Calculations on vacancy-ordered double perovskite cesium hexabromotellurate(IV) (space group Fm-3m, #225) with r2SCAN+rVV10 yield a frequency of the most intense infrared-active mode of 190 cm⁻¹, a band strength A of the most intense infrared absorption of 889 km/mol per formula unit, a volume-normalised total infrared band strength of 3.11 km/mol per Å³, a fraction of the total IR intensity in the strongest line of 89 % and a frequency of the highest optical mode at q = 0 neglecting LO–TO splitting of 190 cm⁻¹.
With r2SCAN meta-GGA, we obtain for SrCa2(O2)3 (space group C2) a frequency of the most intense infrared-active mode of 256 cm⁻¹, a band strength A of the most intense infrared absorption of 651 km/mol per formula unit, a volume-normalised total infrared band strength of 22.22 km/mol per Å³, a fraction of the total IR intensity in the strongest line of 24 % and a frequency of the highest optical mode at q = 0 neglecting LO–TO splitting of 897 cm⁻¹.
Calculations on HfLi2Na2Te4 (space group C2/m, #12) with r2SCAN meta-GGA yield a frequency of the most intense infrared-active mode of 318 cm⁻¹, a band strength A of the most intense infrared absorption of 472 km/mol per formula unit, a volume-normalised total infrared band strength of 9.53 km/mol per Å³, a fraction of the total IR intensity in the strongest line of 20 % and a frequency of the highest optical mode at q = 0 neglecting LO–TO splitting of 373 cm⁻¹.
Calculations on barium metatitanate (BaTiO3) (space group P4bm, #100) with r2SCAN meta-GGA yield a frequency of the most intense infrared-active mode of 164 cm⁻¹, a band strength A of the most intense infrared absorption of 3443 km/mol per formula unit, a volume-normalised total infrared band strength of 129.57 km/mol per Å³, a fraction of the total IR intensity in the strongest line of 41 % and a frequency of the highest optical mode at q = 0 neglecting LO–TO splitting of 741 cm⁻¹. Measurements on BaTiO3 (tetragonal perovskite, P4mm) find a highest zone-centre phonon of 520 cm⁻¹ (powder, 300 K, Raman spectroscopy).
Calculations on TaTiInO6 (space group P4_2nm, #102) with r2SCAN meta-GGA (remark: with a line 97% as strong at 185 cm⁻¹) yield a frequency of the most intense infrared-active mode of 268 cm⁻¹.